Benchmark for ThRh4B4 (P42/nmc)

Band gap
- calculated, DFT (PBEsol): 0.00 eV
- calculated, r2SCAN meta-GGA: 0.00 eV
- measured: 0 eV (a metal, no gap)

Lattice constant c
- calculated, DFT (PBEsol): 7.494 Å
- measured: 7.538 Å (single crystal, 293 K, single-crystal X-ray diffraction)

Lattice constant a
- calculated, DFT (PBEsol): 5.332 Å
- measured: 5.356 Å (single crystal, 293 K, single-crystal X-ray diffraction)